Task: estimate the PBEsol result for Sc2Ru3Ga (space group Cmmm).
Answer: bulk modulus 176 GPa

In the lab, MgO2 (Pa-3) shows an optical gap of 4.41 eV (nanostructure, UV-Vis absorption).
Q: What does evGW0@PBEsol give for pyrite-type magnesium peroxide (under biaxial strain of -3% in the (001) plane)?
A: The calculated band gap is 7.99 eV.

Task: estimate the AM05 result for CsHS (space group P21/m).
Answer: volume 31.6 Å³ per atom

Q: What does r²SCAN give for B19 TiPt (shear strain of +2.25% between the [100] and [010] directions)?
A: The lowest optical phonon at the zone centre (negative if imaginary) is 70.32 cm⁻¹.

Q: What does SCAN+rVV10 give for LiAlSiO4 (space group I-4, tetragonal)?
A: The mean electron mass is 0.49 electron masses.

Task: estimate the PBEsol result for Zr4S7Te (space group R3m, rhombohedral).
Answer: volume 23.6 Å³ per atom

Task: estimate the PBEsol result for ZrTiSi2 (space group Pmn21, orthorhombic).
Answer: energy of formation -0.92 eV per atom

Task: estimate the r²SCAN result for MgY3N (space group Pm-3m, cubic) (under biaxial strain of +1.5% in the (001) plane) (remark: doubtful: the average over energy may be far from the value at the Fermi level itself, and can even change the other way).
Answer: density of states within about 0.2 eV of the Fermi level 0.927 states/eV per atom

Q: What does r²SCAN give for Ca2Zn4Al3Ga (space group C222, orthorhombic)?
A: The longitudinal speed of sound in a polycrystal is 5.348 km/s, the transverse speed of sound in a polycrystal is 3.102 km/s and the elastic Debye temperature is 384.9 K.

Task: estimate the r2SCAN+rVV10 result for PtCu (space group Pmma).
Answer: volume 13.3 Å³ per atom

In the lab, InN (F-43m) shows a highest zone-centre phonon of 457 cm⁻¹ (film, Raman scattering).
Task: estimate the vdW-DF3-opt2 result for zinc-blende indium(III) nitride (P = 2.5 GPa) (remark: without LO-TO splitting).
Answer: top optical phonon 458 cm⁻¹

Task: estimate the PBEsol result for MgCd2Zn5S8 (space group P3m1, trigonal).
Answer: long-wavelength refractive index (mean over directions) 2.418

Task: estimate the r²SCAN result for TaWSe2Te2 (space group P3m1, trigonal) (under biaxial strain of +1% in the (0001) plane).
Answer: density of states within about 0.2 eV of the Fermi level 0.479 states/eV per atom

Task: estimate the r²SCAN result for CaHfIr (space group P4/nmm, tetragonal).
Answer: volume 24.4 Å³ per atom

Task: estimate the LAK result for Hf2Ti2O (space group P4/mmm, tetragonal).
Answer: volume 16.8 Å³ per atom

Task: estimate the PBEsol result for wurtzite boron arsenide (space group P63mc, hexagonal) (under biaxial strain of +1% in the (10-10) plane, other dimensions fixed).
Answer: energy relative to the unstrained cell 3.101 meV/atom and mean in-plane stress, positive in tension 3.642 GPa

Q: What does PBEsol give for NbVFe (space group Imma, orthorhombic)?
A: The energy of formation is -0.19 eV per atom.

Task: estimate the PBEsol result for CuAgIn2Se2Te2 (space group P1, triclinic).
Answer: shear modulus (Hill average) 17.54 GPa, Young's modulus (Hill average) 47.35 GPa, Poisson's ratio (Hill average) 0.350, longitudinal speed of sound in a polycrystal 3.566 km/s, transverse speed of sound in a polycrystal 1.714 km/s and elastic Debye temperature 188.2 K

Q: What does r²SCAN give for Au2Ag3 (space group C2/m, monoclinic)?
A: The lowest optical phonon at the zone centre (negative if imaginary) is 75.42 cm⁻¹.

Q: What does HSE06 give for MoCo2 (space group Cmcm, orthorhombic)?
A: The calculated band gap is 0.00 eV.

Task: estimate the r²SCAN result for delafossite copper indium oxide (+1% strain along [0001], no Poisson relaxation).
Answer: energy relative to the unstrained cell 1.311 meV/atom and uniaxial stress, positive in tension 3.415 GPa

Task: estimate the SOGGA result for NaYS2 (sodium yttrium sulfide) (space group P-3m1, trigonal).
Answer: energy of formation -1.79 eV per atom

Task: estimate the HSE06 result for BaMgC2O6 (space group R-3, rhombohedral).
Answer: elastic Debye temperature 424.5 K

Task: estimate the HSE06 result for CdIn4Sb4Se (space group R3m, rhombohedral).
Answer: calculated band gap 0.27 eV

Task: estimate the AM05 result for B3AlN3As (space group Amm2, orthorhombic) (P = 1.5 GPa).
Answer: density of states within about 0.2 eV of the Fermi level 0.106 states/eV per atom

As measured, NaAlSiO4 (calcium ferrite type, Pnma) has a bulk modulus of 185 GPa (polycrystal, third-order Birch-Murnaghan fit, K' refined, diamond anvil cell XRD).
Task: estimate the PET-MAD-S 1.6 (machine-learned potential) result for NaAlSiO4 (space group I-4, tetragonal).
Answer: bulk modulus 58 GPa

Q: What does PBEsol give for Ba2LuVO6 (space group Fm-3m, cubic) (remark: doubtful: two programs disagree under PBEsol)?
A: The lowest optical phonon at the zone centre (negative if imaginary) is 87.12 cm⁻¹.

Q: What does PBEsol give for OsIn3 (space group P42/mnm, tetragonal)?
A: The bulk modulus is 106 GPa.

Task: estimate the LDA (VWN) result for WTa2Mo3 (space group Cmm2).
Answer: density of states within about 0.2 eV of the Fermi level 0.563 states/eV per atom

Task: estimate the PBEsol result for CaCu2C2 (space group Fddd, orthorhombic).
Answer: lowest optical phonon at the zone centre (negative if imaginary) 37.73 cm⁻¹

Q: What does r2SCAN+rVV10 give for Co3PdGeSi3 (space group R3, rhombohedral)?
A: The density of states within about 0.2 eV of the Fermi level is 0.421 states/eV per atom.

Q: What does mBJ give for Sc2InAlN4 (space group R-3m, rhombohedral)?
A: The hole mass (harmonic mean over directions) is 0.747 m_e.